First-principles data

| compound | space group | functional | remark | result | experiment |
|---|---|---|---|---|---|
| AgCd2AlSe4 | I-42m, #121 | Boltzmann equation in r2SCAN+rVV10 | - | Wigner coherence term as a fraction of the total lattice thermal conductivity at room temperature (r2SCAN, Boltzmann transport) 6.31 %; lattice thermal conductivity anisotropy κ_max/κ_min at room temperature (dispersion-corrected r2SCAN) 1; κ_lat along the lowest-conductivity axis (T = 300 K, r2SCAN+rVV10) 1.61 W/(m K); mean phonon Γ/ω (r2SCAN+vdW, 300 K) 3.8 %; average κL at room temperature (BTE, r2SCAN) 1.63 W/(m K) | - |
| ScSbO4 | Pnc2, #30 | Boltzmann equation in r2SCAN | - | Wigner coherence term as a fraction of the total lattice thermal conductivity at room temperature (r2SCAN, Boltzmann transport) 1.58 %; κL,max/κL,min at room temperature (r2SCAN, BTE) 1.11; lowest directional κL at room temperature (r2SCAN, phonon BTE) 17.66 W/(m K); r2SCAN BTE mode-averaged phonon linewidth normalized by frequency at room temperature 0.93 %; average κL at room temperature (BTE, r2SCAN) 18.82 W/(m K) | - |
| Ba4PdAs2 | Cc, #9 | Boltzmann equation in r2SCAN+rVV10 | - | Wigner coherence term as a fraction of the total lattice thermal conductivity at room temperature (r2SCAN, Boltzmann transport) 17.79 %; κL,max/κL,min at room temperature (r2SCAN, BTE) 1.11; lowest directional κL at room temperature (r2SCAN, phonon BTE) 0.83 W/(m K); r2SCAN BTE mode-averaged phonon linewidth normalized by frequency at room temperature 2.45 %; average κL at room temperature (BTE, r2SCAN) 0.87 W/(m K) | - |
| In2GaAlSiTe4 | P1, #1 | Boltzmann equation in r2SCAN+rVV10 | - | Wigner coherence term as a fraction of the total lattice thermal conductivity at room temperature (r2SCAN, Boltzmann transport) 1.00 %; κL,max/κL,min at room temperature (r2SCAN, BTE) 1.16; lowest directional κL at room temperature (r2SCAN, phonon BTE) 3.72 W/(m K); r2SCAN BTE mode-averaged phonon linewidth normalized by frequency at room temperature 0.80 %; average κL at room temperature (BTE, r2SCAN) 4.07 W/(m K) | - |
| Ce2CdN2Se2 | P42/nmc, #137 | Boltzmann equation in r2SCAN | - | Wigner coherence term as a fraction of the total lattice thermal conductivity at room temperature (r2SCAN, Boltzmann transport) 2.34 %; κL,max/κL,min at room temperature (r2SCAN, BTE) 3.80; lowest directional κL at room temperature (r2SCAN, phonon BTE) 1.87 W/(m K); r2SCAN BTE mode-averaged phonon linewidth normalized by frequency at room temperature 1.79 %; average κL at room temperature (BTE, r2SCAN) 5.36 W/(m K) | - |
| perovskite barium zirconium trisulfide | - | Boltzmann equation in r2SCAN+rVV10 | - | Wigner coherence term as a fraction of the total lattice thermal conductivity at room temperature (r2SCAN, Boltzmann transport) 21.99 %; κL,max/κL,min at room temperature (r2SCAN, BTE) 1.15; lowest directional κL at room temperature (r2SCAN, phonon BTE) 1.84 W/(m K); r2SCAN BTE mode-averaged phonon linewidth normalized by frequency at room temperature 4.42 %; r²SCAN+rVV10 κl,avg at room temperature 1.97 W/(m K) | thermal conductivity 1.55 W/(m K) (295 K, time-domain thermoreflectance) |
| Li2CuSb | P63/mmc, #194 | Boltzmann equation in r2SCAN | - | Wigner coherence term as a fraction of the total lattice thermal conductivity at room temperature (r2SCAN, Boltzmann transport) 2.52 %; mean fractional phonon linewidth ⟨Γ/ω⟩ at room temperature from r²SCAN 3.5 % | - |
| LaBiOSe2 | P4/nmm | Boltzmann equation in r2SCAN+rVV10 | - | Wigner coherence term as a fraction of the total lattice thermal conductivity at room temperature (r2SCAN, Boltzmann transport) 7.41 %; κL,max/κL,min at room temperature (r2SCAN, BTE) 6.00; lowest directional κL at room temperature (r2SCAN, phonon BTE) 0.64 W/(m K); r2SCAN BTE mode-averaged phonon linewidth normalized by frequency at room temperature 3.73 %; average κL at room temperature (BTE, r2SCAN) 2.77 W/(m K); orientationally averaged lattice contribution to the thermal conductivity for a crystallite size of 50 nm at room temperature (vdW-corrected r2SCAN) 2.2 W/(m K) | - |
| AgIn5Te8 | P-42m, #111 | Boltzmann equation in r2SCAN+rVV10 | - | Wigner coherence term as a fraction of the total lattice thermal conductivity at room temperature (r2SCAN, Boltzmann transport) 4.59 %; κL,max/κL,min at room temperature (r2SCAN, BTE) 2.06; lowest directional κL at room temperature (r2SCAN, phonon BTE) 1.06 W/(m K); r2SCAN BTE mode-averaged phonon linewidth normalized by frequency at room temperature 1.69 %; average κL at room temperature (BTE, r2SCAN) 1.81 W/(m K) | thermal conductivity 1.08 W/(m K) (polycrystal, 295 K, laser flash) |
| Zn2AlTaN4 | Pm, #6 | Boltzmann equation in r2SCAN | - | Wigner coherence term as a fraction of the total lattice thermal conductivity at room temperature (r2SCAN, Boltzmann transport) 3.50 %; κL,max/κL,min at room temperature (r2SCAN, BTE) 1.68; lowest directional κL at room temperature (r2SCAN, phonon BTE) 8.24 W/(m K); r2SCAN BTE mode-averaged phonon linewidth normalized by frequency at room temperature 2.49 %; average lattice thermal conductivity at room temperature (r2SCAN) 10.2 W/(m K) | - |
| MgSn(PO4)2 | C2/m, #12 | Boltzmann equation in r2SCAN | - | Wigner coherence term as a fraction of the total lattice thermal conductivity at room temperature (r2SCAN, Boltzmann transport) 3.16 %; κL,max/κL,min at room temperature (r2SCAN, BTE) 2.34; lowest directional κL at room temperature (r2SCAN, phonon BTE) 4.53 W/(m K); r2SCAN BTE mode-averaged phonon linewidth normalized by frequency at room temperature 1.60 %; average κL at room temperature (BTE, r2SCAN) 8.10 W/(m K); average lattice thermal conductivity at room temperature for a grain size of 20 nm (r2SCAN) 3.5 W/(m K) | - |
| Ba2AuP | I41/amd | Boltzmann equation in r2SCAN+rVV10 | - | Wigner coherence term as a fraction of the total lattice thermal conductivity at room temperature (r2SCAN, Boltzmann transport) 7.69 %; κL,max/κL,min at room temperature (r2SCAN, BTE) 2.03; lowest directional κL at room temperature (r2SCAN, phonon BTE) 0.95 W/(m K); r2SCAN BTE mode-averaged phonon linewidth normalized by frequency at room temperature 3.66 %; average κL at room temperature (BTE, r2SCAN) 1.60 W/(m K) | - |
| Be2GeSiN4 | Pmc21, #26 | Boltzmann equation in r2SCAN | - | Wigner coherence term as a fraction of the total lattice thermal conductivity at room temperature (r2SCAN, Boltzmann transport) 0.00 %; κL,max/κL,min at room temperature (r2SCAN, BTE) 3.46; lowest directional κL at room temperature (r2SCAN, phonon BTE) 43.29 W/(m K); r2SCAN BTE mode-averaged phonon linewidth normalized by frequency at room temperature 0.20 %; average lattice thermal conductivity at room temperature (r2SCAN) 91.5 W/(m K) | - |
| CuZn2Au3Si2Te8 | P2, #3 | Boltzmann equation in r2SCAN | relaxed again to an a axis 6% shorter than its try's | Wigner coherence term as a fraction of the total lattice thermal conductivity at room temperature (r2SCAN, Boltzmann transport) 11.93 %; κL,max/κL,min at room temperature (r2SCAN, BTE) 2.82; lowest directional κL at room temperature (r2SCAN, phonon BTE) 0.34 W/(m K); r2SCAN BTE mode-averaged phonon linewidth normalized by frequency at room temperature 3.34 %; average κL at room temperature (BTE, r2SCAN) 0.61 W/(m K) | - |
| MnSe | P63mc | Boltzmann equation in r2SCAN | - | Wigner coherence term as a fraction of the total lattice thermal conductivity at room temperature (r2SCAN, Boltzmann transport) 0.67 %; r2SCAN BTE mode-averaged phonon linewidth normalized by frequency at room temperature 1.62 % | - |
| Cd6InSb4I3 | I-4m2, #119 | Boltzmann equation in r2SCAN+rVV10 | - | Wigner coherence term as a fraction of the total lattice thermal conductivity at room temperature (r2SCAN, Boltzmann transport) 13.00 %; κL,max/κL,min at room temperature (r2SCAN, BTE) 1.75; lowest directional κL at room temperature (r2SCAN, phonon BTE) 0.57 W/(m K); r2SCAN BTE mode-averaged phonon linewidth normalized by frequency at room temperature 5.60 %; r²SCAN+rVV10 κl,avg at room temperature 0.86 W/(m K) | - |
| ZnAlAsSe | Pmn21 | Boltzmann equation in r2SCAN+rVV10 | - | Wigner coherence term as a fraction of the total lattice thermal conductivity at room temperature (r2SCAN, Boltzmann transport) 0.45 %; κL,max/κL,min at room temperature (r2SCAN, BTE) 1.11; lowest directional κL at room temperature (r2SCAN, phonon BTE) 15.18 W/(m K); r2SCAN BTE mode-averaged phonon linewidth normalized by frequency at room temperature 0.71 %; average κL at room temperature (BTE, r2SCAN) 15.78 W/(m K); orientationally averaged lattice contribution to the thermal conductivity for a crystallite size of 20 nm at room temperature (vdW-corrected r2SCAN) 3.3 W/(m K) | - |
| Ca3Hg3Sb4 | Cmc21, #36 | Boltzmann equation in r2SCAN | - | Wigner coherence term as a fraction of the total lattice thermal conductivity at room temperature (r2SCAN, Boltzmann transport) 39.45 %; r2SCAN BTE mode-averaged phonon linewidth normalized by frequency at room temperature 6.26 % | - |
| In2TeO6 | P312 | Boltzmann equation in r2SCAN | - | Wigner coherence term as a fraction of the total lattice thermal conductivity at room temperature (r2SCAN, Boltzmann transport) 1.71 %; κL,max/κL,min at room temperature (r2SCAN, BTE) 1.08; lowest directional κL at room temperature (r2SCAN, phonon BTE) 10.43 W/(m K); r2SCAN BTE mode-averaged phonon linewidth normalized by frequency at room temperature 1.10 %; average lattice thermal conductivity at room temperature (r2SCAN) 11.0 W/(m K) | - |
| Mg2Sn2AsP3 | C2, #5 | Boltzmann equation in r2SCAN+rVV10 | - | Wigner coherence term as a fraction of the total lattice thermal conductivity at room temperature (r2SCAN, Boltzmann transport) 0.51 %; κL,max/κL,min at room temperature (r2SCAN, BTE) 1.26; lowest directional κL at room temperature (r2SCAN, phonon BTE) 12.76 W/(m K); r2SCAN BTE mode-averaged phonon linewidth normalized by frequency at room temperature 0.81 %; average κL at room temperature (BTE, r2SCAN) 14.25 W/(m K) | - |
| PtSiS | Pbca, #61 | Boltzmann equation in r2SCAN+rVV10 | - | Wigner coherence term as a fraction of the total lattice thermal conductivity at room temperature (r2SCAN, Boltzmann transport) 0.00 %; κL,max/κL,min at room temperature (r2SCAN, BTE) 1.51; lowest directional κL at room temperature (r2SCAN, phonon BTE) 22.28 W/(m K); r2SCAN BTE mode-averaged phonon linewidth normalized by frequency at room temperature 0.30 %; r²SCAN+rVV10 κl,avg at room temperature 29.2 W/(m K) | - |
| TmHO | P-43m | Boltzmann equation in r2SCAN | - | Wigner coherence term as a fraction of the total lattice thermal conductivity at room temperature (r2SCAN, Boltzmann transport) 3.18 %; κL,max/κL,min at room temperature (r2SCAN, BTE) 1.00; smallest principal value of the lattice thermal conductivity tensor at room temperature calculated with the r²SCAN functional 13.5 W/(m K); r2SCAN BTE mode-averaged phonon linewidth normalized by frequency at room temperature 1.59 %; average κL at room temperature (BTE, r2SCAN) 13.50 W/(m K) | - |
| InGeSe3 | P-31m, #162 | Boltzmann equation in r2SCAN+rVV10 | - | Wigner coherence term as a fraction of the total lattice thermal conductivity at room temperature (r2SCAN, Boltzmann transport) 4.00 %; lattice thermal conductivity anisotropy κ_max/κ_min at room temperature (dispersion-corrected r2SCAN) 3.6; mean phonon Γ/ω (r2SCAN+vdW, 300 K) 1.9 %; average κL at room temperature (BTE, r2SCAN) 3.43 W/(m K) | - |
| HgZnTe2 | I-42d | Boltzmann equation in r2SCAN | - | Wigner coherence term as a fraction of the total lattice thermal conductivity at room temperature (r2SCAN, Boltzmann transport) 8.02 %; κL,max/κL,min at room temperature (r2SCAN, BTE) 1.10; lowest directional κL at room temperature (r2SCAN, phonon BTE) 1.03 W/(m K); r2SCAN BTE mode-averaged phonon linewidth normalized by frequency at room temperature 4.03 %; average κL at room temperature (BTE, r2SCAN) 1.07 W/(m K) | - |
| beryllium monoxide | P63mc, #186 | Boltzmann equation in r2SCAN | - | Wigner coherence term as a fraction of the total lattice thermal conductivity at room temperature (r2SCAN, Boltzmann transport) 0.17 %; κL,max/κL,min at room temperature (r2SCAN, BTE) 1.32; lowest directional κL at room temperature (r2SCAN, phonon BTE) 257.29 W/(m K); r2SCAN BTE mode-averaged phonon linewidth normalized by frequency at room temperature 0.18 %; average lattice thermal conductivity at room temperature (r2SCAN) 312.0 W/(m K) | BeO (wurtzite, P63mc): thermal conductivity 250 W/(m K) (ceramic) |
| LaNiAsO6 | P-6c2, #188 | Boltzmann equation in r2SCAN | - | Wigner coherence term as a fraction of the total lattice thermal conductivity at room temperature (r2SCAN, Boltzmann transport) 1.54 %; κL,max/κL,min at room temperature (r2SCAN, BTE) 1.25; lowest directional κL at room temperature (r2SCAN, phonon BTE) 12.77 W/(m K); r2SCAN BTE mode-averaged phonon linewidth normalized by frequency at room temperature 0.65 %; average κL at room temperature (BTE, r2SCAN) 14.87 W/(m K) | - |
| ZnGeTeO6 | P312 | Boltzmann equation in r2SCAN | - | Wigner coherence term as a fraction of the total lattice thermal conductivity at room temperature (r2SCAN, Boltzmann transport) 3.20 %; κL,max/κL,min at room temperature (r2SCAN, BTE) 1.62; lowest directional κL at room temperature (r2SCAN, phonon BTE) 5.52 W/(m K); r2SCAN BTE mode-averaged phonon linewidth normalized by frequency at room temperature 1.61 %; average lattice thermal conductivity at room temperature (r2SCAN) 7.8 W/(m K) | - |
| SrY2Te4 | P2/m, #10 | Boltzmann equation in r2SCAN+rVV10 | - | Wigner coherence term as a fraction of the total lattice thermal conductivity at room temperature (r2SCAN, Boltzmann transport) 3.50 %; κL,max/κL,min at room temperature (r2SCAN, BTE) 1.77; lowest directional κL at room temperature (r2SCAN, phonon BTE) 2.67 W/(m K); r2SCAN BTE mode-averaged phonon linewidth normalized by frequency at room temperature 1.19 %; average κL at room temperature (BTE, r2SCAN) 3.82 W/(m K) | - |
| Cu4MgNb2Te8 | I-42m, #121 | Boltzmann equation in r2SCAN+rVV10 | - | Wigner coherence term as a fraction of the total lattice thermal conductivity at room temperature (r2SCAN, Boltzmann transport) 1.66 %; κL,max/κL,min at room temperature (r2SCAN, BTE) 4.08; lowest directional κL at room temperature (r2SCAN, phonon BTE) 1.08 W/(m K); r2SCAN BTE mode-averaged phonon linewidth normalized by frequency at room temperature 1.35 %; average κL at room temperature (BTE, r2SCAN) 3.29 W/(m K) | - |
| Al4Rh2O9 | P6322, #182 | Boltzmann equation in r2SCAN | - | Wigner coherence term as a fraction of the total lattice thermal conductivity at room temperature (r2SCAN, Boltzmann transport) 3.02 %; κL,max/κL,min at room temperature (r2SCAN, BTE) 1.42; lowest directional κL at room temperature (r2SCAN, phonon BTE) 23.44 W/(m K); r2SCAN BTE mode-averaged phonon linewidth normalized by frequency at room temperature 0.86 %; average lattice thermal conductivity at room temperature (r2SCAN) 30.1 W/(m K) | - |
| SrIn2P2 | P63/mmc, #194 | Boltzmann equation in r2SCAN+rVV10 | - | Wigner coherence term as a fraction of the total lattice thermal conductivity at room temperature (r2SCAN, Boltzmann transport) 1.05 %; κL,max/κL,min at room temperature (r2SCAN, BTE) 1.53; lowest directional κL at room temperature (r2SCAN, phonon BTE) 5.77 W/(m K); r2SCAN BTE mode-averaged phonon linewidth normalized by frequency at room temperature 1.25 %; r²SCAN+rVV10 κl,avg at room temperature 7.8 W/(m K) | - |
| AlRhO3 | R3m, #160 | Boltzmann equation in r2SCAN | - | Wigner coherence term as a fraction of the total lattice thermal conductivity at room temperature (r2SCAN, Boltzmann transport) 0.21 %; κL,max/κL,min at room temperature (r2SCAN, BTE) 2.35; lowest directional κL at room temperature (r2SCAN, phonon BTE) 47.58 W/(m K); r2SCAN BTE mode-averaged phonon linewidth normalized by frequency at room temperature 0.41 %; average κL at room temperature (BTE, r2SCAN) 90.47 W/(m K) | - |